Computed values

At the DFT-PBEsol level, hexagonal NiAgIn (space group P63/mmc, no. 194) (on the lattice of NiCuIn) shows a near-Fermi-level density of states (DOS, window half-width ≈ 0.2 eV) of 0.451 states/eV per atom and a highest spin moment of any atom of 0.000 μ_B. According to DFT-r2SCAN, orthorhombic Hf3Ni2Si3 (space group Cmcm, no. 63) has a near-Fermi-level density of states (DOS, window half-width ≈ 0.4 eV) of 0.450 states/eV per atom. At the B3LYP level, hexagonal lanthanum oxysulphide shows a theoretical lowest direct bandgap of 4.941 eV. According to DFT-PBE, B2 cobalt monosilicide has a volume of 11 Å³ per atom. According to r²SCAN+rVV10, orthorhombic Ta2Si2CGe3 (space group Cmm2, no. 35) (remark: doubtful: it includes the strain energy of another functional's geometry) has a ΔH_f of 0.3 eV per atom. At the PET-OMAD-S+D3(BJ) (machine-learned potential) level, tetragonal ordered Cd0.25Hg0.75Br2 (space group P-42m, no. 111) (+2% biaxial strain in the (001) plane, other dimensions held) shows an E_strained − E_unstrained of 3.370 meV/atom and a mean in-plane stress σ_∥ (positive = tensile) of 0.848 GPa. At the DFT-r2SCAN level, orthorhombic Fe2CoPtB2 (space group Fmm2, no. 42) (remark: doubtful: it includes the strain energy of another functional's geometry) shows a ΔH_f of -0.1 eV per atom. At the MACE-MPA-0 (machine-learned potential) level, 2H-CuGaO2 (space group P63/mmc) shows a K_0 of 131 GPa. In experiments on CuGaO2 (delafossite, R-3m), the bulk modulus is 202 GPa (powder). According to DFT-PBE, cubic Se (elemental selenium) (space group Pm-3m, no. 221) has a volume of 24 Å³ per atom. In the lab, Se (P21/c) shows a volume of 28.47 Å³/atom (173 K, diffraction). At the MACE-MPA-0 (machine-learned potential) level, rhombohedral ordered Mg0.2Zn0.8S0.8Se0.2 (space group R3m, no. 160) (remark: without LO-TO splitting) shows a highest optical phonon frequency at Γ of 360 cm-1. According to DFT-r2SCAN, monoclinic HfPtNi2Si4 (space group Pm, no. 6) has a mean bond length between the Hf site and its 16 nearest neighbours of 3.059 Å. According to DFT-PBEsol, monoclinic InGa2N3 (space group Cm, no. 8) (-3% biaxial strain in the (001) plane) has a longest N–neighbour distance in the first coordination sphere of 2.132 Å and an out-of-plane strain normal to (001) of 1.757 %. According to HSE06@PBE, trigonal Ga3PAs2 (space group P3m1, no. 156) (-0.75% biaxial strain in the (0001) plane) has a theoretical lowest direct bandgap of 1.365 eV. At the DFT-PBEsol level, monoclinic AlBN2 (space group Cm, no. 8) (-0.8% biaxial strain in the (100) plane) shows a longest B–neighbour distance in the first coordination sphere of 1.500 Å and an out-of-plane strain normal to (100) of 0.683 %. According to LDA (VWN), tetragonal CuSn3O4 (space group P4mm, no. 99) (+1.6% biaxial strain in the (001) plane) has a near-Fermi-level density of states (DOS, window half-width ≈ 0.2 eV) of 0.229 states/eV per atom. According to PET-OMat-S (machine-learned potential), trigonal TaWN2 (space group P-3m1, no. 164) has a volume of 11 Å³ per atom. At the DFT-r2SCAN level, rhombohedral ordered In0.25Ga0.5Al0.25Sb (space group R3m, no. 160) (remark: doubtful: it includes the strain energy of another functional's geometry) shows a ΔH_f of -0.2 eV per atom. At the DFT-PBEsol level, a 2D sheet of PtS2 (platinum disulphide) shows a theoretical lowest direct bandgap of 1.889 eV. According to DFT-PBE, rock-salt LaAs (space group Fm-3m) (+1.5% biaxial strain in the (001) plane) has a theoretical band gap of 0.0 eV. According to DFT-PBEsol, Co5Ag2Cu (space group P3m1) (-1.5% biaxial strain in the (0001) plane) has an out-of-plane strain normal to (0001) of 1.053 %. At the DFT-PBEsol level, rhombohedral Hf4Zr3N7 (space group R-3m, no. 166) (+0.5% uniaxial strain along [0001]) shows a volume of 12 Å³ per atom. At the DFT-PBEsol level, orthorhombic TiGeO4 (space group Cmmm, no. 65) shows a theoretical band gap of 1.2 eV. At the DFT-r2SCAN level, δ′-niobium(III) nitride (-3% biaxial strain in the (11-20) plane, other dimensions held) shows a density of states at the Fermi level of 0.168 states/eV per atom and an average electron speed at the Fermi level of 5.362 10⁵ m/s. At the MACE-MPA-0 (machine-learned potential) level, orthorhombic ordered SrZr0.5Ti0.5O3 (space group Pmm2, no. 25) shows a volume of 14 Å³ per atom.